Calculations on In2Ga3AlN6 in Cm (+1.5% biaxial strain in the (001) plane) with HSE06@PBE yield a theoretical direct band gap of 2.099 eV.
With optB86b-vdW+U, we obtain for TiSe2O6 in P21/c, monoclinic (+0.8% isotropic strain within the (001) plane) a theoretical direct band gap of 2.894 eV.
Calculations on SrAl2PbO6 in Imm2, orthorhombic with DFT (r2SCAN) yield a theoretical direct band gap of 0.462 eV.
With GW (G0W0 from PBE), we obtain for rock-salt LiCl in Fm-3m a theoretical direct band gap of 9.288 eV. As measured, it has a band gap of 9.5 eV (NaCl structure, approximate value).
With DFT-PBEsol, we obtain for Mo2S2SeTe in P3m1 (+2% uniaxial strain along [0001]) a theoretical direct band gap of 0.534 eV.
With HSE06@PBE, we obtain for γ-GaSe in R3m, rhombohedral a theoretical direct band gap of 1.694 eV. Experiment gives it a band gap of 2.1 eV (Photoluminescence).
With HSE06@PBE, we obtain for HfGeSiO6 in P2, monoclinic a theoretical direct band gap of 6.246 eV.
Calculations on LaLuAl2O6 in P-3m1 with HSE03 (remark: doubtful) yield a theoretical direct band gap of 4.336 eV.
With DFT-PBEsol, we obtain for ordered Ga0.75Al0.25As in Cm, monoclinic (-0.5% isotropic strain within the (001) plane) a theoretical direct band gap of 0.701 eV. When Ga0.75Al0.25As (alloy, F-43m) is measured, the band gap is 1.81 eV (film, 300 K, direct, reflectivity).
With GW (G0W0 from PBE), we obtain for hexagonal Ge2Bi2Te5 in P-3m1 a theoretical direct band gap of 0.891 eV.
With B3LYP, we obtain for ordered GaP0.5As0.5 in P3m1, trigonal a theoretical direct band gap of 1.717 eV. When GaP0.5As0.5 (alloy, F-43m) is measured, the smallest direct gap is 2.04 eV (polycrystal, 1e+17 carriers per cm³, 300 K, electroreflectance).
Calculations on wurtzite GaP in P63mc, hexagonal with GW (G0W0 from PBE) yield a theoretical direct band gap of 1.899 eV. Experimentally, GaP (P63mc) has a band gap of 2.19 eV (nanostructure, film, 10 K, photoluminescence excitation).
With HSE06@PBE, we obtain for ZnBAlS4 in I-4, tetragonal a theoretical direct band gap of 4.014 eV.
Calculations on SiC in P63mc, hexagonal ((0001) in-plane biaxial strain of +1.6%, no out-of-plane cell relaxation) with DFT-PBE yield a theoretical direct band gap of 3.062 eV. Experiment gives unstrained SiC (3C, F-43m) a smallest direct gap of 5.8 eV (X5v-X1c critical point transition, assigned with band calculation, reflectivity).
Calculations on cubic Co3O4 (at 4.5 GPa) with hybrid DFT (HSE06) (remark: doubtful: the step to a band edge, which was taken from another method's bands, may not hold here) yield a theoretical direct band gap of 3.032 eV.
Calculations on Pb3Zr2O7 in I4/mmm, tetragonal with WC yield a theoretical direct band gap of 2.025 eV.
Calculations on Hf3SiO8 in P2/m, monoclinic (at 12 GPa) with DFT-PBEsol yield a theoretical direct band gap of 3.188 eV.
Calculations on Li2TaNbO6 in Pmm2 with HSE06@PBE yield a theoretical direct band gap of 3.973 eV.
With DFT-PBEsol, we obtain for Tl2Na2PBr in P4mm a theoretical direct band gap of 0.349 eV.
Calculations on CaPdF6 in R-3, rhombohedral with DFT-PBEsol yield a theoretical direct band gap of 2.140 eV.
With DFT-PBE, we obtain for ZnTiSb2 in R3m, rhombohedral (remark: doubtful: the gap is so narrow that the bands may be crossed or inverted) a theoretical direct band gap of 0.700 eV.
Calculations on Ba2HfSi2O8 in P4bm, tetragonal with hybrid DFT (HSE06) yield a theoretical direct band gap of 6.088 eV.
Calculations on HgMg2Se3 in P-3m1 with SCAN yield a theoretical direct band gap of 0.948 eV.
Calculations on HfSiO4 in P2, monoclinic with hybrid DFT (HSE06) yield a theoretical direct band gap of 6.366 eV.
With HSE06@PBE, we obtain for GaAlO3 in R-3, rhombohedral a theoretical direct band gap of 5.956 eV. As measured, GaAlO3 (alloy, R-3c) has a band gap of 6.45 eV (film, XPS energy-loss onset).
Calculations on Ba2BiTaO6 in R-3, rhombohedral (-2% isotropic strain within the (0001) plane) with PBE0@PBE yield a theoretical direct band gap of 4.499 eV. In experiments on Ba2BiTaO6 (R-3), the band gap is 3.2 eV (film, 40 nm, optical absorption).
Calculations on ordered W0.25Mo0.75Te2 in Imm2, orthorhombic with r2SCAN+rVV10 yield a theoretical direct band gap of 1.029 eV.
Calculations on InGaAsSb in R3m, rhombohedral (uniaxial [11-20] strain of +1.5%) with r2SCAN+rVV10 (remark: doubtful: the gap is so narrow that the bands may be crossed or inverted) yield a theoretical direct band gap of 0.110 eV.
Calculations on Zr3HfO8 in P-4m2 with mBJ yield a theoretical direct band gap of 5.168 eV.
With rev-vdW-DF2, we obtain for MgSnO2 in P21/m, monoclinic (using the CdSnO2 cell parameters) a theoretical direct band gap of 1.984 eV.
Calculations on BaSrZr2O6 in P4/mmm, tetragonal with PBE0@PBE yield a theoretical direct band gap of 6.142 eV.
With HSE06@PBE, we obtain for Na3TaNb2O9 in P-3m1, trigonal (at 10 GPa) a theoretical direct band gap of 3.996 eV.